First-principles data

1. Mg3Ir2Ag (space group P4/mmm), (110) surface, 6.7 Å film: optB88-vdW DOS near E_F (about ±0.2 eV) 0.727 states/eV per atom
2. CoPdNi2 (space group P-6m2), (11-20) surface, 6.4 Å film: HSE06 (remark: doubtful: it includes the strain energy of another functional's geometry) E_surf 1.05 J/m2
3. Ag2Mg4Sr (space group P42/mnm): HSE06 computed band gap 0.00 eV
4. AlZn3 (space group I4/mmm), neutral zinc vacancy (VZn) (site 1 of 2), 32-atom cell: r2SCAN mean outward relaxation of the nearest neighbours around the defect -0.044 angstrom, maximum displacement of a host atom from its unrelaxed position 0.054 angstrom
5. ZnTbRbTe3 (space group Cmcm), neutral zinc vacancy (VZn), 36-atom cell: PBEsol (remark: not the ground state; doubtful) total spin magnetic moment of the cell 36.51 Bohr magnetons, maximum site-projected spin moment 5.891 Bohr magnetons
6. Rh2PtCdO6 (space group Cmmm), substitutional sulfur impurity at the oxygen site (SO) (2-fold site), 1 in 24: PBEsol DOS near E_F (about ±0.4 eV) 0.594 states/eV per atom
7. Ga6In2Se7S (space group Cm), two-dimensional crystal, 1 layer: r2SCAN+D3(BJ) E_vac − E_CBM 3.75 eV
8. Ru6WTa (space group P4/mmm), neutral tantalum on the tungsten site (TaW), 32-atom cell, from the pure elements: MACE-MPA-0 (machine-learned potential) formation energy E_f -0.63 eV
9. Co2NiCu (space group I-4m2): PBEsol net spin moment 0.96 Bohr magnetons per atom
10. HgCaO2 (11-20) surface (space group P63/mmc), 8.9 Å film: SOGGA E_vac − E_CBM 2.50 eV
11. Nb4Mo5 (space group P-3m1), neutral Mo vacancy (next to 1 Mo and 7 Nb), 36-atom cell: WC DOS near E_F (about ±0.4 eV) 0.650 states/eV per atom
12. 6R-TaS2: r2SCAN+D3(BJ) DOS near E_F (about ±0.4 eV) 0.512 states/eV per atom
13. TiWO4 (110) surface (space group I41md), 7.1 Å film: PBEsol E_surf 1.06 J/m2
14. Pb2SnSTe2 (space group P3m1), (11-20) surface, 4.4 Å film: MS1 (remark: doubtful: it includes the strain energy of another functional's geometry) E_surf 0.16 J/m2
15. hexagonal CrSi2, substitutional yttrium impurity at the chromium site (YCr), 5.56% Y: HSE06 computed largest eigenvalue gap in the neighborhood of the Fermi level 0.277 eV, computed electronic gap between occupied and empty levels 0.000 eV [experimental value: undoped CrSi2 (hexagonal C40, P6222): band gap = 0.4 eV (quoted from earlier experiments)]
16. Fe4OF7 (space group Imm2), substitutional osmium impurity at the iron site (OsFe) (site 1 of 3), 1 in 12: TM (remark: doubtful: the moment doesn't fit the electron count, so bands are partly filled on this k-mesh) total spin magnetic moment of the cell 3.412 Bohr magnetons, maximum site-projected spin moment 3.735 Bohr magnetons
17. V2Ta2CN3 (11-20) surface (space group P3m1), 4.7 Å film: PET-OMat-S (machine-learned potential) E_surf 1.31 J/m2
18. Pt3CaSi (100) surface (space group I4mm), 6.0 Å film: HSE03 E_surf 1.41 J/m2
19. YCaTeSe (space group R3m), neutral interstitial nitrogen atom (N_i), 28-atom cell, from the pure elements: PBEsol formation energy E_f -1.18 eV
20. Sn2NaKCl6 (space group R3): HSEsol computed largest eigenvalue gap in the neighborhood of the Fermi level 3.259 eV, computed electronic gap between occupied and empty levels 3.259 eV
21. AgRuO4 (space group C2/c), neutral ruthenium vacancy (VRu), 24-atom cell: r2SCAN (remark: doubtful: the average over energy may be far from the value at the Fermi level itself, and can even change the other way) DOS near E_F (about ±0.4 eV) 0.513 states/eV per atom
22. ZnNi4Y2As3 (space group C222), substitutional gold impurity at the nickel site (AuNi) (site 2 of 3), 1 in 12: r2SCAN a 5.670 angstrom, lattice parameter b 5.693 angstrom, c 9.840 angstrom, average bond length at the dopant site (4 nearest neighbors) 2.576 angstrom, volume change per atom 2.174 %
23. NaBS2 (space group R-3c), substitutional selenium impurity at the sulfur site (SeS) (2-fold site), 1 in 24: r2SCAN+D3(BJ) substitutional energy 0.80 eV
24. PbSnCo (space group P4/mbm): SevenNet-l3i5 (machine-learned potential) formation energy from the elements 0.06 eV atom⁻¹